ordered Na0.75Rb0.25F (space group Pm-3m); DFT-PBE; theoretical Eg 4.71 eV
ScSbTe3 (space group P3m1); PBE+D3(BJ); ΔHf -0.45 eV atom⁻¹
Sr4Fe4O11 (space group Cmmm), -3% uniaxial strain along [001]; DFT-HSE06; magnetization M 0.95 μ_B/atom
Y2GaSn2As (space group Amm2); DFT-PBE; distance from Y to its farthest first-shell neighbor 3.399 Å
SiO2 (space group P213); revPBE; V/N 16.1 Å3/atom; vs measured: volume 15.29 Å³/atom (diffraction)
α-CsPbBr3, -0.8% uniaxial strain along [111]; DFT-PBEsol; V/N 40.6 Å3/atom; vs measured: unstrained CsPbBr3 (Pm-3m): volume 40.45 Å³/atom (diffraction)
Sn2STe (space group R-3m); DFT (LDA); G_VRH 34.18 GPa; isotropic Young's modulus in the Voigt–Reuss–Hill (VRH) scheme 85.16 GPa; elastic stiffness c11 100.9 GPa; elastic stiffness c12 29.10 GPa; elastic stiffness c13 41.26 GPa; elastic stiffness c33 78.44 GPa
2H-AgInO2 (space group P63/mmc); DFT-PBE; theoretical Eg 0.24 eV; vs measured: AgInO2 (R-3m): optical gap 2.1 eV (from a Tauc plot, at an unstated temperature, by diffuse reflectance, on a powder)
TiHf2NbSi4 (space group Pmmm); RPBE; DOS near EF (about ±0.2 eV) 0.521 states/eV per atom
ZrVN2 (space group R-3m), at 2 GPa; DFT-r2SCAN; DOS near EF (about ±0.2 eV) 0.482 states/eV per atom; average Fermi velocity 4.308 10⁵ m/s
PbLa2TiO6 (space group R-3); DFT-r2SCAN; calculated density 6.974 g/cc; mean nearest-neighbor separation 2.108 Å; a 6.089 Å; cell length c 13.99 Å; mean Pb-site bond distance (CN = 6) 2.498 Å
TaCr3VN5 (space group Cm), +2.4% uniaxial strain along [010]; DFT-PBEsol; DOS near EF (about ±0.2 eV) 0.717 states/eV per atom; strain energy per atom 8.478 meV/atom; uniaxial stress (tension positive) 13.07 GPa
MoSeTe (space group Pmn21); DFT-PBE (remark: doubtful); DOS near EF (about ±0.2 eV) 0.383 states/eV per atom
ordered Sn0.5Si0.5O2 (space group Cmmm), -0.5% uniaxial strain along [100]; DFT-PBE; lowest q = 0 optical phonon frequency ν_opt (minus sign if imaginary) 139.5 cm^-1; average high-frequency dielectric constant 4.144
MgMn6Sn6 (space group P6/mmm), -1.5% biaxial strain in the (0001) plane; DFT-PBEsol; magnetization M 1.01 μ_B/atom
Ta2O5 (space group Pmmn), -1.5% biaxial strain in the (100) plane; HSE06@PBE; theoretical Eg 3.93 eV; vs measured: unstrained Ta2O5 (phase not stated): band gap 4.2 eV (300 K)